{"formula": "HfSi2C3 (110)", "sg": "Cmc2_1", "case": "9.9 Å thick film", "xc": "DFT-PBEsol", "calculated lowest direct bandgap [eV]": 0.601}
{"formula": "monoclinic silver(I) carbonate (001)", "case": "15.0 Å thick film", "xc": "RPBE", "calculated lowest direct bandgap [eV]": 0.990}
{"formula": "Sn3S2Se4", "sg": "Cm", "case": "nanosheet, layer count 1", "xc": "DFT (LDA)", "calculated lowest direct bandgap [eV]": 0.789}
{"formula": "zinc-blende indium(III) phosphide (110)", "sg": "F-43m", "case": "8.3 Å thick film", "xc": "HSE06@PBE", "calculated lowest direct bandgap [eV]": 1.968, "expt.": "bulk InP (F-43m): band gap = 1.34 eV (298 K)"}
{"formula": "ordered Ga1.5Al0.5AsBi (010)", "sg": "Cm", "case": "4.3 Å thick film", "xc": "DFT-PBE", "calculated lowest direct bandgap [eV]": 1.422}
{"formula": "ordered In0.5Ga0.5P0.5As0.5 (11-20)", "sg": "R3m", "case": "8.3 Å thick film", "xc": "HSE06@PBE", "calculated lowest direct bandgap [eV]": 1.793}
{"formula": "barium sulphide (BaS)", "sg": "P6_3/mmc", "case": "(11-20) slab, 8.7 Å thick film", "xc": "DFT-PBEsol", "calculated lowest direct bandgap [eV]": 2.056, "expt.": "bulk BaS (NaCl type, Fm-3m): smallest direct gap = 3.94 eV (single crystal, 2 K, direct gap at X point)"}
{"formula": "GaP", "case": "(110) film, about 10 Å thick, with As for the outermost P", "xc": "DFT-PBE", "calculated lowest direct bandgap [eV]": 1.605}
{"formula": "SnPb2SeTe2 (10-10)", "sg": "P-3m1", "case": "11.5 Å thick film", "xc": "DFT-HSE06", "calculated lowest direct bandgap [eV]": 0.713}
{"formula": "w-BN", "sg": "P63mc", "case": "(11-20) surface, 8.9 Å film", "xc": "GLLB-SC", "calculated lowest direct bandgap [eV]": 6.976, "expt.": "BN (hexagonal layered, P63/mmc): smallest direct gap = 6.36 eV (film, 300 K, photocurrent excitation spectroscopy)"}
{"formula": "t-zirconium oxide (100)", "case": "5.4 Å thick film", "xc": "BLYP", "calculated lowest direct bandgap [eV]": 2.605, "expt.": "ZrO2 (tetragonal, P42/nmc): smallest direct gap = 5.87 eV (film, nanostructure, 5 nm layers in Al2O3 nanolaminate, Al2O3 absorption subtracted, optical transmission and reflection)"}
{"formula": "aluminium niobate (AlNbO4)", "sg": "Pnc2", "case": "(010) slab, 4.6 Å thick film", "xc": "HSEsol", "calculated lowest direct bandgap [eV]": 5.546}
{"formula": "tungsten disulphide (WS2)", "sg": "P6_3/mmc", "case": "nanosheet, layer count 1", "xc": "RPBE", "calculated lowest direct bandgap [eV]": 1.975, "expt.": "WS2 (P63/mmc): smallest direct gap = 1.97 eV (roughly, as the A exciton's energy, at an unstated temperature, by spectroscopic ellipsometry, on exfoliated multilayer flakes)"}
{"formula": "B4 magnesium selenide (11-20)", "case": "10.6 Å thick film", "xc": "PBE+D3(BJ)", "calculated lowest direct bandgap [eV]": 2.860, "expt.": "bulk MgSe (zincblende, F-43m): band gap = 4.0 eV"}
{"formula": "ilmenite-type LiNbO3", "sg": "R-3", "case": "(10-11) surface, 4.3 Å film", "xc": "HSE06@PBE", "calculated lowest direct bandgap [eV]": 5.190, "expt.": "bulk LiNbO3 (R3c): smallest direct gap = 4.3 eV (single crystal, 298 K, direct transition)"}
{"formula": "ZnSiN2", "sg": "R3m", "case": "(11-20) surface, 4.6 Å film", "xc": "HSE06@PBE", "calculated lowest direct bandgap [eV]": 2.628}